When La2Cd2Ge (Cmcm) is calculated with PBEsol, the cell volume per atom is 27.3 Å³ per atom. When As4 U3 (I-43d) is calculated with PET-OMat-S (machine-learned potential), the heat of formation is -0.75 eV per atom. Experimentally, it has a formation enthalpy of -720 kJ/mol (298.15 K). We ran r²SCAN on Ga1 Hf4 O8 (F-43m) and found that its cell volume per atom is 15.0 Å³ per atom. We ran PET-MAD-S 1.6 (machine-learned potential) on Cs1 H5 K1 P1 (Cm) and found that its bulk modulus B is 8 GPa. When TaNbN2 (P-3m1) is calculated with r²SCAN, the density of electronic states g(E) within roughly 0.4 eV on either side of the Fermi level is 0.268 states/eV per atom. We ran PBEsol on wurtzite-stannite Ag₂HgSnSe₄ (ε = +2% along [001], all other strain components zero) and found that its theoretical energy band gap is 0.00 eV. When Rb2 S6 Tb3 Tl1 (C2/m) (at a pressure of 1 GPa) is calculated with PBEsol, the cell volume per atom is 25.6 Å³ per atom. When nickel (R-3m) is calculated with r²SCAN, the elastic stiffness constant C12 is 154.9 GPa, the elastic stiffness constant C13 is 116.7 GPa, the elastic stiffness constant C33 is 395.3 GPa, the elastic stiffness constant C44 is 82.84 GPa, the highest spin moment of any atom is 0.799 μB and the Poisson's ratio (Voigt–Reuss–Hill average) is 0.291. In the lab, Ni (A1 (fcc), Fm-3m) shows a Poisson's ratio of 0.304. In the lab, Ni (Fm-3m) shows an ordered moment of 0.62 μB (for Ni, neutron scattering). When Ge1 La6 S2 Te3 (C2/m) (uniaxial [010] strain of +1.2%) is calculated with r²SCAN, the largest La–ligand distance in the first coordination shell is 3.290 Å and the average Poisson strain is -0.367 %. We ran r²SCAN on Pb2HfO4 (I4/mmm) (at 12 GPa) and found that its theoretical minimum direct band gap is 2.197 eV. We ran HSE06 on Al1 Co2 Cu2 Ir1 (Imm2) (at a pressure of 3 GPa) (remark: doubtful) and found that its cell volume per atom is 12.8 Å³ per atom. We ran PBEsol on Be2 Mg1 S5 Zn2 (R3m) and found that its directionally averaged hole effective mass (harmonic mean) is 0.516 mₑ. We ran PBEsol on Cd5 Sc4 Ti1 (P4/mmm) and found that its net magnetic moment μ is 0.07 μ_B/atom. We ran r²SCAN on Al3 O2 S1 Y9 (P-3m1) (uniaxial [0001] strain of -0.75%) and found that its average Poisson strain is 0.212 %. We ran GW (G0W0@r²SCAN) on Ca3 Cd1 O4 (Pmmm) and found that its strong-absorption onset (α = 10 μm⁻¹) is 5.203 eV, its optical reflectance for 589 nm light is 9.767 %, its index of refraction n for 589 nm light is 1.909, its k at 589 nm is 0.000, its index of refraction n for 193 nm light is 2.246 and its k at 193 nm is 0.420. We ran rVV10 on C4H4GaI3N2 (P-1) and found that its theoretical energy band gap is 2.07 eV.